Simulation summary

InMg2SbN4 (space group No. 31)
functional: r2SCAN
lattice thermal conductivity along the a axis at 300 K from the Boltzmann transport equation with r2SCAN: 60.93 W/m·K
lattice contribution to the thermal conductivity along b at 300 K (Boltzmann transport, r2SCAN meta-GGA): 37.32 W/m·K
c-axis phonon thermal conductivity κ_ph at T = 300 K (Boltzmann transport equation, r²SCAN meta-GGA): 48.13 W/m·K
phonon mean free path at which the normalized cumulative κ_L reaches 0.5 (BTE with r2SCAN, T = 300 K): 292.8 nm
isotopically pure average lattice thermal conductivity at 300 K (r2SCAN, BTE): 50.12 W/m·K
Γ_4ph/Γ_total of heat-carrying phonons at 300 K (r2SCAN, BTE): 3.4 %

Cu4Se5S (space group No. 59), (100) facet
functional: r2SCAN
WF: 5.38 eV

In7GaO12 (space group C2/c)
functional: r2SCAN
net magnetic moment μ: 0.00 μB/atom

Ge2SeS2 (space group Cc)
functional: HSE06, on the structure from r2SCAN+rVV10, of the electrons alone, at long wavelengths
birefringence at the HSE06 level: 0.572
HSE06 refractive index: 2.411

Ni2Gd2O5 (space group No. 123)
functional: r2SCAN+U
ΔH_f: -2.39 eV atom⁻¹

IrSrGe3 (space group No. 107)
functional: Meep, on r2SCAN
image contrast of the mask's dense lines: 93.0 %
two-pitch best-focus delta of the mask: 9.5 nm

Ti8ON7 (space group Fm-3m)
functional: r2SCAN
cell volume per atom: 9.5 Å³/atom

In4BaSe7 (space group No. 31)
functional: r2SCAN's bands fitted to HSE06's (with spin-orbit coupling)
HSE06 band gap of the underlying bands, including spin–orbit coupling: 2.02 eV

Nb2C (space group No. 60)
functional: r2SCAN
K_0: 248 GPa

alpha2-ZnAu3
functional: r2SCAN
K_0: 145 GPa

Cd3CaO4 (space group No. 65)
functional: Boltzmann equation in r2SCAN
fraction of the phonon thermal conductivity carried by interband tunneling at 300 K (r2SCAN BTE): 5.00 %
ratio of κ_L in the most conductive direction to that in the least conductive at 300 K (Boltzmann transport, r²SCAN): 1.36
worst-direction phonon thermal conductivity k_ph at 300 K (Boltzmann transport, r2SCAN): 7.36 W/m·K
average phonon linewidth-to-frequency ratio at 300 K from the Boltzmann transport equation with r2SCAN: 4.40 %
isotropic average of the lattice thermal conductivity tensor at 300 K (Boltzmann transport, r2SCAN meta-GGA): 8.35 W/m·K
r2SCAN orientationally averaged lattice thermal conductivity κ_lat for 20 nm grains at 300 K: 2.9 W/m·K

HfGe2 (space group P6222)
functional: Ziman's formula (on r2SCAN's electron-phonon coupling, with PBEsol's spin-orbit correction)
temperature coefficient of the phonon-limited resistivity at 300 K (r2SCAN, with any spin-orbit correction): 0.357 % per K

HgNa3F6 (space group No. 146), (10-17) facet
functional: r2SCAN+rVV10
specific surface energy: 0.43 J/m^2

clinopyroxene ZnCaGe2O6 (space group No. 15)
functional: r2SCAN
phonon thermal conductivity κ_ph in the direction where it is highest, from the Boltzmann equation with r2SCAN at 300 K: 5.59 W/m·K

Mn3Ba4O10 (space group No. 64)
functional: r2SCAN+U
modulus of elasticity in shear: 57 GPa
elastic modulus (E): 145 GPa

MnPdO4 (space group P2/m)
functional: r2SCAN
net magnetic moment μ: 0.00 μB/atom

Li7SbO6 (space group No. 146)
functional: r2SCANh
cell volume per atom: 9.1 Å³/atom
measured: volume 9.05 Å³/atom (diffraction)

Sc3Te2S2 (space group No. 12)
functional: the Boltzmann equation for a metal (on r2SCAN's electron-phonon coupling, with PBEsol's spin-orbit correction)
conduction-electron mean free path at 300 K calculated with r2SCAN plus any correction for spin-orbit interaction: 8.0 nm
phonon contribution to the electrical resistivity at 300 K at the r2SCAN level, with any spin-orbit coupling (SOC) correction included: 42.60 uOhm cm
ρ(300 K) for 8 nm × 8 nm wire (r2SCAN, SOC-corrected where applicable): 50.7 uOhm cm
Drude relaxation time at 300 K (r2SCAN, with any spin-orbit correction): 15.0 fs
maximum-to-minimum directional resistivity ratio: 2.08
e-ph-limited resistivity at 300 K, minimised over current direction: 30.41 uOhm cm

TiZr2N (space group No. 71)
functional: r2SCAN
e-ph-limited resistivity at 300 K, minimised over current direction: 21.87 uOhm cm

CrAuO4 (space group No. 2)
functional: Boltzmann equation in r2SCAN+U
coherence fraction κ_C/κ_L at 300 K (r2SCAN+U, BTE): 1.79 %
average frequency-normalised phonon broadening at 300 K from r2SCAN+U Boltzmann transport calculations: 1.50 %

Ga8SbP7 (space group No. 216), temperature: 300, mass of: Sb, mass: 31.0
functional: Boltzmann equation in r2SCAN, with Sb's mass set to 31
Γ_4ph/Γ_total of heat-carrying phonons at 300 K (r2SCAN, BTE, mass of one element changed): 11.8 %
phonon mean free path at 50% cumulative lattice thermal conductivity at 300 K (BTE, r2SCAN, one element's mass changed): 557.4 nm
BTE-calculated LTC along the a axis at 300 K using r2SCAN with one element assigned a different mass: 55.80 W/m·K
κ_L along b at 300 K (r2SCAN, phonon BTE, modified mass for one element): 55.80 W/m·K
lattice thermal conductivity along the c axis at 300 K (BTE, r2SCAN, one element's mass modified): 55.80 W/m·K

antifluorite Rb2S
functional: HSEsol
cell volume per atom: 37.5 Å³/atom
measured: volume 37.31 Å³/atom (diffraction)

YSI (space group No. 59)
functional: HSE06
computed band gap: 3.46 eV

Ge3Si (space group No. 115)
functional: Boltzmann equation in r2SCAN
fraction of the phonon thermal conductivity carried by interband tunneling at 300 K (r2SCAN BTE): 0.00 %
ratio of κ_L in the most conductive direction to that in the least conductive at 300 K (Boltzmann transport, r²SCAN): 1.20
worst-direction phonon thermal conductivity k_ph at 300 K (Boltzmann transport, r2SCAN): 48.33 W/m·K
average phonon linewidth-to-frequency ratio at 300 K from the Boltzmann transport equation with r2SCAN: 0.30 %
average κ_L (r2SCAN, 300 K): 54.9 W/m·K